Computed values

Formula; Space group; Case; Theory; Remark; Result; measured
NbSSe; P-3m1; As_{Se}, 1-in-8 replacement; PBE+D3(BJ); -; "lattice parameter along the a axis 3.361 angstrom; lattice parameter c 12.12 angstrom; ⟨d⟩ from the doped site to its 3 NNs 2.634 angstrom; relative change in volume per atom -0.663 %"; -
InAlSb2; R3m; neutral Al-on-In antisite, 28-atom cell, from the pure elements; MACE-MPA-0 (machine-learned potential); -; E_form -0.13 eV; -
ordered Sb2Se1.5Te1.5; Pm; nanosheet, 2 monolayers; DFT (LDA); doubtful; CBM depth below vacuum 4.49 eV; -
α-Ga2O3; R-3c; -; MACE-MPA-0 (machine-learned potential); -; volume 10.0 Å3/atom; Ga2O3 (C2/m): volume = 10.44 Å³/atom (273 K, diffraction)
PtPI; P3m1; nanosheet, 1L; PET-OMAD-S (machine-learned potential); doubtful: it includes the strain energy of another functional's geometry; ΔEf -0.11 eV/atom; -
cristobalite-type germanium dioxide(001); P4_12_12; film thickness 7.2 Å; DFT (r2SCAN); -; CBM depth below vacuum 5.58 eV; -
SnSSe; Cm; nanosheet, 1L; PBE+D3; doubtful; CBM depth below vacuum 5.20 eV; -
ordered Zr0.25Ti0.75N(010); C2/m; film thickness 7.6 Å; DFT (PBEsol); -; near-Fermi-level density of states (DOS, window half-width ≈ 0.2 eV) 0.514 states/eV per atom; -
ordered MgS0.75Te0.25; Pm; Br_{Te} (site 2 of 2), 1-in-4 replacement; r2SCAN+D3(BJ)-ATM; doubtful: it includes the strain energy of another functional's geometry; ΔE_sub 0.58 eV; -
PtSeTe; P-3m1; -; r2SCAN+D3(BJ); doubtful; near-Fermi-level density of states (DOS, window half-width ≈ 0.4 eV) 0.317 states/eV per atom; -
Sn2GeS2Se4; -; nanosheet; DFT (PBEsol); doubtful; IP 5.74 eV; -
TiNbO4; Cmmm; (010) surface, 10.0 Å film; DFT (LDA); -; "mean nearest-neighbor separation 1.913 angstrom; film thickness measured between the outermost atomic centers 9.192 angstrom; shortest interatomic distance d_min 1.808 angstrom"; -
ordered Al0.25Ga0.75Sb; P-43m; Ge_{Sb}, 6.25% Ge doping; DFT (PBE); -; "lattice parameter along the a axis 6.179 angstrom; ⟨d⟩ from the doped site to its 4 NNs 2.501 angstrom; relative change in volume per atom -1.466 %"; -
In2AlGaS6; R3; -; DFT (r2SCAN); doubtful: it includes the strain energy of another functional's geometry; ΔE_mix vs. R3c InGaS3 and R3c InAlS3 1.843 meV atom⁻¹; -
MoSeTe; P63mc; sheet, 1 layer; DFT (LDA); doubtful; CBM depth below vacuum 4.41 eV; -
PbMgO2(100); P4/nmm; film thickness 9.6 Å; hybrid DFT (HSE06); -; calculated Eg 2.30 eV; -
PbSbO2Cl; Cmcm; In_{Pb}, 1-in-6 replacement; DFT (PBE); -; "lattice parameter along the a axis 5.669 angstrom; lattice parameter b 12.53 angstrom; lattice parameter c 5.504 angstrom; ⟨d⟩ from the doped site to its 4 NNs 2.346 angstrom; relative change in volume per atom -0.855 %"; -
TaW2N3; P-62c; -; DFT (PBE); -; near-Fermi-level density of states (DOS, window half-width ≈ 0.4 eV) 0.459 states/eV per atom; -
InGa3O6; R3; neutral Ga vacancy (site 1 of 3), 40-atom cell, from the pure elements; DFT (PBE); -; E_form 8.37 eV; -
Ge2Sc2S5; P-3m1; -; DFT (PBE); doubtful: it includes the strain energy of another functional's geometry; ΔEf -1.12 eV/atom; -
PdCo3Si8; Cmmm; -; DFT (LDA); -; near-Fermi-level density of states (DOS, window half-width ≈ 0.4 eV) 0.268 states/eV per atom; -
Mg2CdZnS4; R3m; Cl_{S} (next to 3 Mg and 1 Zn), 1-in-16 replacement; DFT (r2SCAN); -; "lattice parameter along the a axis 3.994 angstrom; lattice parameter c 39.51 angstrom; ⟨d⟩ from the doped site to its 4 NNs 2.766 angstrom; relative change in volume per atom 1.110 %"; -
β-iron tetraphosphide(001); -; film thickness 19.2 Å; DFT (PBEsol); doubtful; work function φ 5.12 eV; -
molybdenum ditelluride; -; nanosheet; RPBE; -; work function φ 4.43 eV; -